Simulation summary

We ran MS-B86bl on triclinic AgAl5 (P1) and found that its volume is 16.7 Å³ per atom.

We ran DFT (PBEsol) on Li3N (Pm-3m) and found that its volume is 14.3 Å³ per atom. Measurements on Li3N (P6/mmm) find a volume of 11.36 Å³/atom (diffraction).

When HfRu2Si2 (I4/mmm) is calculated with r²SCAN+rVV10, the formation energy is -0.78 eV per atom.

We ran BEEF-vdW on triclinic ZnIn3PTeSe3 (P1) and found that its electron effective mass is 0.10 electron masses.